First-principles data

With optB88-vdW, we obtain for Cd4Sr3Si2 (space group C2/m) a calculated VBM–CBM gap of 0.00 eV. With DFT-LDA, we obtain for 4H hexagonal Ag (+2% uniaxial deformation along [11-20], cell otherwise fixed) an electronic density of states near the Fermi level (within about 0.2 eV) of 0.282 states/eV per atom, a mean magnitude of the group velocity on the Fermi surface of 13.52 10⁵ m/s, a total energy per atom referenced to zero strain of 3.648 meV atom⁻¹ and a uniaxial tensile stress (negative in compression) of 3.248 GPa. Calculations on Pb2Co (space group C2/m) with hybrid DFT (HSE06) (remark: doubtful: it relaxed to a cell whose proportions differ from the given one's by over 8%) yield a calculated VBM–CBM gap of 0.00 eV. With vdW-DF3-opt1, we obtain for SrZrSbPO8 (space group Cm) (on the lattice of SrZrSbAsO8) a calculated VBM–CBM gap of 2.91 eV. Calculations on LaCoSn4 (space group Cmcm) with SG4 yield an electronic density of states near the Fermi level (within about 0.4 eV) of 0.596 states/eV per atom. With EAM (force field), we obtain for WCo3Ni4 (space group I4/mmm) a softest optical mode frequency at q = 0 (negative if unstable) of 127.9 cm^-1. With DFT (PBEsol), we obtain for Pd3IrGe2Si2 (space group P4mm) a theoretical density of 10.18 g/cm3, a ⟨d_NN⟩ of 2.476 angstrom, a lattice parameter a of 3.380 angstrom, a c-axis length of 10.18 angstrom and an average of the 10 shortest interatomic distances from the Ir site of 2.687 angstrom. With PET-OMAD-S (machine-learned potential), we obtain for V4TaZr (space group I212121) a polycrystalline transverse sound velocity of 1.631 km/s and an elastic Debye temperature θ_D of 222.4 K. Calculations on FeMg2PN4 (space group Fmm2) with hybrid DFT (HSE06) (remark: doubtful) yield a calculated VBM–CBM gap of 2.33 eV. Calculations on NiZn2K3Na3O6 (space group P31m) with DFT (PBEsol) (remark: doubtful: the average over energy may be far from the value at the Fermi level itself, and can even change the other way) yield an electronic density of states near the Fermi level (within about 0.4 eV) of 0.365 states/eV per atom. Calculations on Sn2Al2O7 (space group C2/c) with SevenNet-l3i5 (machine-learned potential) yield a softest optical mode frequency at q = 0 (negative if unstable) of 82.32 cm^-1. With hybrid DFT (HSE06), we obtain for ilmenite-type MgGeO3 (space group R-3) (+1% uniaxial strain along [0001]) a calculated VBM–CBM gap of 5.97 eV. As measured, unstrained MgGeO3 (Pbca) has an optical gap of 5.68 eV (polycrystal, 295 K, diffuse reflectance). Calculations on CsCl-type RhIn (space group Pm-3m) (-1.5% biaxial strain in the (001) plane) with PET-OMAD-S (machine-learned potential) yield a mean in-plane normal stress in the tension-positive convention of 0.772 GPa. Calculations on Pd4Co5 (space group I4/mmm) (no spin) with DFT-LDA (remark: doubtful: it includes the strain energy of another functional's geometry) yield a total energy with respect to the ferromagnetically initialised solution of 265.3 meV per Co atom. With hybrid DFT (HSE06), we obtain for Pd3Rh2Fe2 (space group R3m) a calculated VBM–CBM gap of 0.00 eV. Calculations on Cd2YbP2 (space group P-3m1) with DFT (r2SCAN) yield a modulus of rigidity (Hill average) of 38.47 GPa, a modulus of elasticity (Hill average) of 96.49 GPa, an elastic modulus C11 of 125.0 GPa, an elastic modulus C12 of 44.67 GPa, an elastic modulus C13 of 37.86 GPa and an elastic modulus C33 of 102.1 GPa. Calculations on LaCuOS (space group P4/nmm) (on the lattice of LaCuOSe) with PBEsol+U yield a CBM effective mass of 0.43 mₑ. With DFT (r2SCAN), we obtain for Ni3CrS4 (space group P-43m) an electronic density of states near the Fermi level (within about 0.2 eV) of 0.632 states/eV per atom, a DOS spin polarization near E_F of -65.22 %, a modulus of rigidity (Hill average) of 25.19 GPa, a modulus of elasticity (Hill average) of 66.28 GPa, an elastic modulus C11 of 120.7 GPa and an elastic modulus C12 of 29.47 GPa. Calculations on AlGa3In2As6 (space group C2) (ordered, space group C2, 36% unlike pairs) with DFT (r2SCAN) yield a theoretical density of 5.160 g/cm3, a ⟨d_NN⟩ of 2.491 angstrom, a lattice parameter a of 11.62 angstrom, a b lattice parameter of 11.64 angstrom, a c-axis length of 9.177 angstrom and an angle β between the conventional lattice vectors a and c of 108.5 °. With SOGGA11, we obtain for CBr3F3Ge (space group C2/m) (constrained to the CCl3F3Ge lattice) an orientationally averaged effective hole mass (harmonic average) of 2.245 mₑ. With HSEsol, we obtain for SnCrSrBaO6 (space group F-43m) a highest spin magnetic moment among all atomic sites of 2.224 μB. Calculations on Sc4Se3Te3 (space group R-3m) (-0.75% biaxial strain parallel to (0001)) with SevenNet-0+D3(BJ) (machine-learned potential) yield a total energy per atom referenced to zero strain of 0.621 meV atom⁻¹ and a mean in-plane normal stress in the tension-positive convention of -0.528 GPa. With TASK, we obtain for 2H-SnS2 (space group P-3m1) (+2.4% shear strain between [1-100] and [11-20]) a CBM effective mass of 0.50 mₑ. Calculations on wurtz-stannite GaCd2AgS4 (uniaxial [001] strain of -3.6%) with DFT (r2SCAN) yield a lattice parameter a of 8.270 angstrom, a b lattice parameter of 7.016 angstrom, a c-axis length of 6.396 angstrom, a theoretical density of 4.749 g/cm3, a ⟨d_NN⟩ of 2.371 angstrom and a shortest Ag–X distance (X in the first shell) of 2.551 angstrom. When GaCd2AgS4 (Pmn21) is measured, a = 8.139, b = 6.939, c = 6.601 Å (on the paper's own axes). When unstrained GaCd2AgS4 (orthorhombic, Pmn21) is measured, the density is 4.726 g/cm³ (X-ray density). With hybrid DFT (HSE06), we obtain for Ti3La4O12 (space group R-3) (at a pressure of 6 GPa) a calculated VBM–CBM gap of 4.62 eV. In experiments on Ti3La4O12 (R-3) at ambient pressure, the band gap is 3.95 eV (powder, diffuse reflectance onset). With DFT (PBEsol), we obtain for ZnC2N2S2 (space group C2/c) a CBM effective mass of 1.12 mₑ. With DFT (r2SCAN), we obtain for Na2CdGeSe3Te (space group Cm) (remark: doubtful) an orientationally averaged effective hole mass (harmonic average) of 0.874 mₑ. With DFT (r2SCAN), we obtain for FeIrCaGe2 (space group I-4m2) a calculated VBM–CBM gap of 0.00 eV. With DFT (r2SCAN), we obtain for AuNi3C (space group Pm-3m) a theoretical density of 11.52 g/cm3, a ⟨d_NN⟩ of 2.065 angstrom, a lattice parameter a of 3.814 angstrom and an average of the 6 shortest interatomic distances from the C site of 1.907 angstrom. Calculations on Al5Ni3Ti (space group Imm2) with WC (remark: doubtful: it includes the strain energy of another functional's geometry) yield an E_f of -0.37 eV/atom. With hybrid DFT (HSE06), we obtain for Pb8S5SeTe2 (space group P2/m) (uniaxial [001] strain of +4.5%) a first-shell S bond distance (max.) of 3.124 angstrom and an average transverse strain of -1.378 %. Calculations on C2HgN2O2 (space group Cmce) with vdW-DF3-opt2 yield a calculated VBM–CBM gap of 3.65 eV. In experiments on it, the optical gap is 4.4 eV (optical measurement).